According to PBE+D3(BJ), neutral S_Se (site 1 of 5) in ordered InSe0.625S0.375 [Pm, No. 6] (cell size N_atoms = 32) has a mean outward shift of the defect site's first shell of neighbours of -0.029 Å and a largest shift of a host atom of 0.036 Å.
According to DFT-PBE, Si3GeN4O2 [P1, No. 1] has a formation energy of -1.4 eV/atom.
According to DFT-PBEsol, N_O (4-fold site) in CsSbP2O8 [P-3, No. 147] (x_N = 4.17%) has a calculated widest gap near the Fermi level of 2.738 eV and a calculated gap between filled and empty levels of 0.000 eV.
According to DFT-r2SCAN, Cd substituting for Mg in MgRuSn4 [I4/mcm] (1 in 4) (remark: doubtful) has a density of states within about 0.4 eV of the Fermi level of 0.205 states/eV per atom.
At the DFT-PBEsol level, ordered W0.5Mo0.5O3 [Pmm2, No. 25] shows a calculated band gap of 0.2 eV.
At the DFT-r2SCAN level, the (101) surface of KNi2Se2 [I4/mmm] (11.1 Å film) shows a work function of 4.3 eV.
At the DFT-PBE level, a (111)-oriented slab of Fe3Pt (film thickness ~9 Å) shows a net magnetic moment of 2.2 μB/atom.
According to PET-OMat-S (machine-learned potential), Fe2O3 [R-3c, No. 167] has a volume of 11 Å³/atom. In the lab, it shows a volume of 10.06 Å³/atom (diffraction).
At the PBE+D3(BJ) level, BiSbTe3 [R-3m, No. 166] shows a volume of 33 Å³/atom.
At the DFT (LDA) level, Cd substituting for Ga in GaBP2 [R3m] (1 in 7) (remark: doubtful: it includes the strain energy of another functional's geometry) shows a substitution energy of 1.4 eV.
According to DFT-HSE06, SnGe2SeTe2 [P3m1, No. 156] has a calculated band gap of 0.8 eV.
At the PET-OMAD-S (machine-learned potential) level, the ordered Mg0.8Cd0.2Ag(110) surface [P4/mmm, No. 123] (4.8 Å slab) shows a surface energy of 0.9 J/m2.
According to PBE+D3(BJ), MoSeTe [R3m] has a volume of 22 Å³/atom.
At the BLYP level, the Co2AsI(11-20) surface [P-6m2, No. 187] (7.2 Å slab) shows a work function of 4.0 eV.
At the WC level, the (010) surface of InSb [Pmmn] (12.2 Å film) (remark: doubtful: it includes the strain energy of another functional's geometry) shows a surface energy of 0.4 J/m2.
According to PBEsol+D3(BJ), orthorhombic tridymite (SiO2) [C2221, No. 20] (remark: doubtful: it includes the strain energy of another functional's geometry) has a formation energy of -2.7 eV/atom. Experimentally, SiO2 (phase not stated) has a formation enthalpy of -910.7 kJ/mol (298 K).
At the PET-MAD-S 1.6 (machine-learned potential) level, ZrTiNbN3 [Imm2, No. 44] (remark: without LO-TO splitting) shows a highest zone-center phonon frequency of 526 cm-1.
At the rVV10 level, neutral v_N (site 7 of 8) in ordered Ge0.5Si2.5N4 [Pm, No. 6] (cell size N_atoms = 28) shows a calculated widest gap near the Fermi level of 1.111 eV and a calculated gap between filled and empty levels of 0.000 eV.
According to DFT-PBE, a (001)-oriented slab of AlAs (~8 Å thick, outermost Al replaced by Sb) has a density of states within about 0.2 eV of the Fermi level of 0.442 states/eV per atom.
According to HSEsol, the ordered InAs0.5Sb0.5(100) surface [Pmn21, No. 31] (6.8 Å slab) has a calculated smallest direct gap of 0.881 eV. As measured, InAs0.5Sb0.5 (alloy, zinc blende, F-43m) has a band gap of 0.11 eV (film, 5 K, magneto-infrared transmission).
At the DFT-PBE level, the monoclinic AlNbO4(100) surface (17.4 Å slab) shows an electron affinity of 4.4 eV.
At the MACE-MPA-0 (machine-learned potential) level, neutral v_Ti (4-fold site) in Ti8C5 [R-3m, No. 166] (titanium-rich, 26 atoms/cell) shows a formation energy of 5.1 eV.
According to PET-OMat-S (machine-learned potential), elpasolite K2NaAlH6 has a volume of 13 Å³/atom.
At the optB88-vdW level, YInSc8Ga2N12 [C2/m, No. 12] shows a calculated band gap of 0.5 eV.